Simulation summary

TiWN2 (R-3m) / LDA / N(E) within ~0.2 eV of EF 0.506 states/eV per atom / ⟨vF⟩ 6.322 10⁵ m/s
CsCl-type cobalt monosilicide / r2SCAN / N(E) within ~0.2 eV of EF 0.350 states/eV per atom / near-EF spin polarization -45.63 % / highest spin magnetic moment among all atomic sites 0.957 Bohr magnetons
SiGe (P-3m1) / LDA / Voigt–Reuss–Hill shear modulus 58.79 GPa / VRH-averaged elastic modulus E 143.4 GPa / elastic constant C11 172.9 GPa / elastic constant C12 51.03 GPa / elastic constant C13 30.03 GPa / elastic constant C33 200.2 GPa
HfMo3N4 (P-3m1) / PET-OMAD-S (machine-learned potential) / ΔEf -0.81 eV atom⁻¹
zinc oxide (ZnO) (F-43m), +2% biaxial strain in the (111) plane / HSE06@PBE / calculated lowest direct bandgap 2.221 eV [measured: unstrained ZnO (zinc blende, F-43m): band gap 3.27 eV]
Cd3Mg3S5Se (Cm) / HSE06@PBE / calculated lowest direct bandgap 2.863 eV
CdZnSSe (P3m1) / PBE / mean atomic volume 24.8 A^3/atom
Ti5Sn3 (P63/mcm), +2.4% biaxial strain in the (0001) plane, other dimensions held / PBE / N(E) within ~0.4 eV of EF 1.005 states/eV per atom / strain energy Es 17.94 meV/atom / average in-plane normal stress (+ tensile, − compressive) 6.153 GPa
Na2La2Ti3O10 (I4/mmm), +3% biaxial strain in the (001) plane / PBEsol / lattice constant a 3.944 Å / cell parameter along the c axis 27.75 Å / theoretical density 4.827 g/cm^3 / average nearest-neighbor distance 2.011 Å / minimum distance from O to its nearest neighbors 1.735 Å / longest O bond length in the first coordination shell 2.007 Å [measured: unstrained Na2La2Ti3O10 (I4/mmm): a = 3.836, c = 28.538 Å (powder XRD)]
MgHgSe2 (P3m1), -1.5% uniaxial strain along [1-100] / PBEsol / strain energy Es 0.772 meV/atom / uniaxial stress (tension positive) -0.578 GPa
CoAuC4 (R-3m) / PBEsol / calculated VBM–CBM gap 0.00 eV
HfGe2Si3N8 (Pm), -0.8% biaxial strain in the (100) plane / PBEsol / longest Hf bond length in the first coordination shell 2.046 Å / lattice strain perpendicular to the (100) planes 0.575 %